DFT results

PBE gives V3BiSb (R-3m) a net magnetic moment of 0.00 μB/atom. PBEsol0 gives lanthanum yttrium oxide (P3m1) a calculated band gap of 6.21 eV. vdW-DF-cx gives monoclinic indium monoselenide (+3.6% biaxial strain in the (001) plane) an energy relative to the unstrained cell of 14.99 meV/atom and a mean in-plane stress, positive in tension of 2.535 GPa. LAK predicts that NiAs-type manganese antimonide has a net magnetic moment of 1.78 μB/atom. As measured, it has a saturation moment per atom of 1.75 μB (0 K). r2SCAN predicts that SrV4O8 (C2/m) has a calculated gap between filled and empty bands at the mesh's k-points, which can be wider than the band gap (0 if under 0.1 eV) of 0.00 eV. r2SCAN predicts that Pd2AgCu (Fm-3m) has a calculated band gap of 0.00 eV. PBEsol predicts that Cu10Hg2Sb4S13 (I-42m) (+1% biaxial strain in the (001) plane) (remark: doubtful: the gap is so narrow that the bands may be crossed or inverted) has a calculated smallest direct gap of 0.282 eV. PET-MAD-S 1.6+D3(BJ) (machine-learned potential) gives In5Ga3Se6S2 (P3m1) (+0.8% uniaxial strain along [0001]) a volume of 26.9 Å³/atom. MACE-MPA-0 (machine-learned potential) gives MgTaNbO6 (P-421m) a volume of 11.8 Å³/atom. PW91 predicts that Y2Sc3Ga2N7 (Imm2) has a calculated smallest direct gap of 0.943 eV. PBE predicts that HfSiS (P4/nmm) (at 6 GPa) has a calculated band gap of 0.00 eV. In experiments on HfSiS (PbFCl-type tetragonal, P4/nmm) at ambient pressure, the band gap is 0 eV (metallic, no gap). PW91 predicts that V5Ge3 (I4/mcm) (on the lattice of Mo5Ge3) has a density of states within about 0.4 eV of the Fermi level of 0.920 states/eV per atom. PBEsol predicts that CoRh4Al5 (P4/m) has a formation energy of -0.99 eV/atom. PBE predicts that Ti5SnN6 (C2/m) (+1.5% biaxial strain in the (001) plane) has a volume of 10.4 Å³/atom. PBEsol+D3(BJ) predicts that CuPt-ordered Ga2PAs (+1.5% uniaxial strain along [11-20]) has a calculated smallest direct gap of 1.000 eV. In the lab, GaP0.5As0.5 (alloy, F-43m) shows a smallest direct gap of 2.04 eV (polycrystal, 1e+17 carriers per cm³, 300 K, electroreflectance). LDA predicts that tetragonal LaOBiS2 has a volume of 21.7 Å³/atom. PBEsol predicts that wurtzite gallium phosphide has a volume of 20.1 Å³/atom. Experimentally, GaP (F-43m) has a volume of 20.24 Å³/atom (diffraction). PBEsol predicts that LaScIr4 (F-43m) has a formation energy of -0.65 eV/atom. PBE gives SiGe (Imm2) (+2% biaxial strain in the (001) plane, other dimensions held) an energy relative to the unstrained cell of 10.02 meV/atom and a mean in-plane stress, positive in tension of 3.491 GPa. LDA predicts that Pt3Ni4 (Cm) (spins ferromagnetic) has a density of states within about 0.4 eV of the Fermi level of 1.537 states/eV per atom, a spin polarisation near the Fermi level of -47.13 % and a largest spin moment on one atom of 0.801 μB. r2SCAN gives Th2Ag (I4/mcm) (remark: doubtful) a density of states within about 0.2 eV of the Fermi level of 1.178 states/eV per atom. rev-vdW-DF2 gives Pb8S3Se5 (Pm) (remark: doubtful) a hole mass (harmonic mean over directions) of 0.127 m_e. PBE predicts that HgPbSe2 (P3m1) has an elastic constant C11 of 42.64 GPa, an elastic constant C12 of 26.81 GPa, an elastic constant C13 of 26.98 GPa, an elastic constant C33 of 48.99 GPa and an elastic constant C44 of -5.57 GPa. PBE+D3 predicts that SnGeO2S2 (Cmmm) (on the lattice of PbGeO2S2) has a density of states within about 0.2 eV of the Fermi level of 0.416 states/eV per atom. r2SCAN gives Sn2TeS (P4/mmm) a volume of 28.7 Å³/atom. PBEsol gives Sc2InAl2N5 (Immm) (at 4.5 GPa) a longest distance from N to its first shell of neighbours of 2.258 Å and a change in volume of -1.973 %. r2SCAN predicts that AuCu3-type ScGa3 (on the lattice of ScAl3) has a density of states within about 0.2 eV of the Fermi level of 0.425 states/eV per atom and a mean Fermi velocity of 6.314 10⁵ m/s. rSCAN gives W4Ag (I4/m) (remark: doubtful: it includes the strain energy of another functional's geometry) a formation energy of 0.51 eV/atom. PBEsol predicts that Ti3SiO8 (C2/m) (on the lattice of Ge3SiO8) has a mean distance to the nearest neighbour of 1.809 Å and a mean distance from the Ti site to its 6 nearest neighbours of 1.908 Å. HSE06 predicts that iron phosphorus trisulfide (C2/m) (+2.4% biaxial strain in the (001) plane) (remark: not the ground state) has a net magnetic moment of 0.00 μB/atom. Stillinger-Weber (force field) gives Cd2Zn3Se3Te2 (R3m) a lowest optical phonon at the zone centre (negative if imaginary) of 34.36 cm⁻¹. r2SCAN gives Sc4Ir7Co (C2/m) a density of states within about 0.4 eV of the Fermi level of 0.772 states/eV per atom.